crystal  space group  measured  theory  formation energy from the elements [eV atom⁻¹]
In4KSnTe6  P-3m1, #164  -  r2SCAN+rVV10  -0.50
Al2Cu2SeTe3  C2, #5  -  r2SCAN+rVV10  -0.47
PON  P41  PON (alloy, I-42d): formation enthalpy -371.7 kJ/mol (298 K, high-temperature solution calorimetry in sodium molybdate melt)  DFT-r2SCAN  -1.26
Br5ILu2  C2, #5  -  DFT-r2SCAN  -1.98
InIr2Pt4Sn  P4/mmm, #123  -  DFT-PBEsol  -0.20
TiAuGa  F-43m  -  DFT-r2SCAN  -0.47
CdMg4S5  P3m1, #156  -  DFT-r2SCAN  -1.48
CSbV2  P63/mmc, #194  -  DFT-r2SCAN  -0.35